Calculated properties

compound	symmetry	system	theory	result	measured
Cs2PdAs2	Cmcm, orthorhombic	-	r2SCAN+rVV10	net spin moment 0.0 Bohr magnetons per atom	-
LiBH3	P2_1/c, monoclinic	-	the RPA on formation and cohesion (on r2SCAN's orbitals)	E_f (RPA) -0.342 eV per atom; RPA atomization energy per atom 3.14 eV per atom	-
Heusler ThAu2In(211) surface	-	-	r2SCAN	γ_surf 1.0 J m-2	-
TiVO3(11-20) surface	R3c, rhombohedral	-	r2SCAN	γ_surf 1.7 J m-2	-
BaPbMnS4	Fdd2	-	HSE06	computed E_gap 2.0 eV	-
alpha2-Ti3Ga	-	-	r2SCAN	crystal density 5.48 g/cm^3; energy relative to competing phases -1 meV/atom; atomisation energy per atom 4.57 eV per atom; density of states at the Fermi energy 0.60 per eV per atom	-
Zr2TcIn	Fm-3m	-	r2SCAN	cell volume per atom 20 Å^3/atom	-
Hf3Co4Ge2Si2(015) surface	Immm, orthorhombic	-	r2SCAN	workfunction 4.2 eV	-
NaCl-type strontium monotelluride	-	-	HSE06	computed E_gap 2.5 eV	smallest direct gap = 3.6 eV (optical spectroscopy)
Cu3GeTe4	I-42m, tetragonal	-	r2SCAN+rVV10	cell volume per atom 26 Å^3/atom	-
Fe3Ir13	Im-3m	-	r2SCAN	bulk modulus B 321 GPa	-
NbSiO4	I41/amd	-	r2SCAN	ΔHf -2.8 eV per atom	-
Li2CrF6	P21/c	element: Cr	r2SCAN+U+V	mean r2SCAN linear-response U 4.84 eV; r2SCAN linear-response inter-site V averaged over the ligands 1.68 eV	-
TaPt3(001) surface	Pmmn, orthorhombic	-	r2SCAN	workfunction 5.2 eV	-
Rb3(CO3)F	R-3c, rhombohedral	-	r2SCAN	cell volume per atom 19 Å^3/atom	volume = 18.92 Å³/atom (diffraction)
V4AlSn	Cmmm, orthorhombic	-	r2SCAN	maximum local magnetic moment 1.40 μ_B; saturation magnetic polarisation Js 0.00 T; magnitude of the spin polarization at the Fermi level 0.00 %; energy of the lowest non-ferromagnetic order relative to the ferromagnetic state -31 meV per magnetic atom	-